{"formula": "PdAl2Se4", "sg": "I-42m", "xc": "DFT-PBEsol", "bulk modulus [GPa]": 40}
{"formula": "LaGa", "sg": "P21/m", "xc": "DFT (r2SCAN)", "density of states within about 0.4 eV of the Fermi level [states/eV per atom]": 0.879}
{"formula": "Ga7P5As2", "sg": "R3m", "xc": "hybrid DFT (HSE06)", "formation energy [eV per atom]": -0.5}
{"formula": "LaSc2Si3", "sg": "P4/mmm", "case": "at the lattice parameters of LaSc2Al3", "xc": "DFT (r2SCAN)", "resistivity times mean free path, ρλ (along c) [10⁻¹⁶ Ω m²]": 21.92}
{"formula": "ReO3", "sg": "P4/mmm", "xc": "DFT (r2SCAN)", "phonon-limited resistivity at 300 K [μΩ cm]": 6, "experiment": "ReO3 (Pm-3m): resistivity 9.2 μΩ cm (295 K)"}
{"formula": "geikielite (MgTiO3)", "sg": "R-3", "case": "(11-20) biaxial strain, ε = +1%", "xc": "DFT (r2SCAN)", "remark": "without LO-TO splitting", "highest zone-center phonon [cm⁻¹]": 710, "experiment": "unstrained MgTiO3 (R-3): highest zone-centre phonon 714 cm⁻¹ (powder, 293 K, Raman spectroscopy)"}
{"formula": "MgCdZn3SSe4", "sg": "Cm", "xc": "DFT-PBEsol", "volume [Å³ per atom]": 23}
{"formula": "YCuIn5", "sg": "P4/mmm", "xc": "DFT (LDA)", "volume [Å³ per atom]": 22}